rock salt zirconium mononitride(001) slab, 4.6 Å thin film by SevenNet-l3i5 (machine-learned potential) => surface energy 1.25 J/m²
Co2Fe(11-20) slab (P-6m2, no. 187), 4.9 Å thin film by PBEsol => work function 4.39 eV
α-bismuth(III) selenide, two-dimensional crystal, number of layers: 1 by r2SCAN+D3(BJ) => ionization energy 6.20 eV
AlIn2N3 (P3m1, no. 156) by HSE06@PBE => calculated widest gap near the Fermi level 1.237 eV, calculated gap between filled and empty levels 1.237 eV
Sb4SSe2Te3 (Cm, no. 8), two-dimensional crystal, number of layers: 1 by HSE06@PBE (remark: doubtful) => ionization energy 5.04 eV
Re2YSiC (Cmcm, no. 63) by PBEsol => formation energy -0.48 eV per atom
TaTiSiGe(010) slab (Cm, no. 8), 5.3 Å thin film by PBEsol => density of states within about 0.2 eV of the Fermi level 0.821 states/eV per atom
SnPb4S5 (Immm, no. 71) by HSE06 => calculated widest gap near the Fermi level 0.574 eV, calculated gap between filled and empty levels 0.574 eV; vs measured: Pb0.8Sn0.2S (alloy, Pnma): band gap 1.22 eV (295 K, diffuse reflectance)
corundum-type gallium(III) oxide, As on the O site (As_O), doped with 8.33% arsenic by r²SCAN => net spin moment of the cell 1 μB, largest spin moment on one atom 0.365 μB
Ti2GeNiSi2 (C2) by optB88-vdW => calculated band gap 0.00 eV
LuScO3 (P3m1) by LDA => volume 11.2 Å³ per atom
Ga3In3Sb2As4 (Cm, no. 8) by PBEsol => density 5.547 g/cm³, mean distance to the nearest neighbour 2.540 Å, lattice constant a 7.368 Å, lattice constant b 12.78 Å, lattice constant c 7.397 Å, β of the conventional cell 109.4 °
Al2NP(11-20) slab (R3m, no. 160), 3.5 Å thin film by PBEsol => calculated smallest direct gap 2.791 eV
MoZrS4 (Pmma, no. 51) by SevenNet-0 (machine-learned potential) (remark: doubtful: it includes the strain energy of another functional's geometry) => formation energy -1.03 eV per atom
KBiS2 (R-3m), (11-20) surface, 8.2 Å film by r²SCAN => ionization energy 4.55 eV
Ta2BP(11-20) slab (R-3m, no. 166), 8.3 Å thin film by r²SCAN => surface energy 2.61 J/m²